Simulation summary

As measured, WSe2 (P63/mmc) has a band gap of 1.35 eV (295 K, optical absorption and photoresponse). When 2H-WSe$_2$ is calculated with PBEsol0, the calculated bandgap is 2.11 eV.

When In6P3As2Sb [P-4m2] (-3.6% uniaxial strain along [110], other dimensions held) is calculated with PW91 (remark: doubtful: so small a gap may close between the k-points), the calculated bandgap is 0.02 eV.

When Nb$_3$CN$_2$ [C2/m, monoclinic] (-2.25% biaxial strain in the (001) plane) is calculated with DFT (PBEsol), the calculated bandgap is 0.00 eV.

Experiment gives unstrained SiC (3C, F-43m) a band gap of 2.36 eV (300 K). When zinc-blende SiC (+2% biaxial strain in the (111) plane) is calculated with DFT (PBEsol), the calculated bandgap is 1.12 eV.

When Ag$_3$In$_5$Sn$_3$Sb [Amm2, orthorhombic] is calculated with DFT (PBEsol), the calculated bandgap is 0.00 eV.

We ran DFT (PBE) on ordered Hf$_{0.25}$Zr$_{0.5}$Ti$_{0.25}$O$_2$ [P$\bar{4}$2m, tetragonal] (+1.5% uniaxial strain along [001], other dimensions held) and found that its calculated bandgap is 3.40 eV.

When WSSe (P3m1) is measured, the optical gap is 1.84 eV (film, 1 layer, photoluminescence band centre). We ran PBE+D3(BJ) on 2H-WSSe and found that its calculated bandgap is 0.81 eV.

When cubic perovskite PbZrO$_3$ (started as Pm-3m) is calculated with HSE06@PBE, the calculated bandgap is 3.48 eV.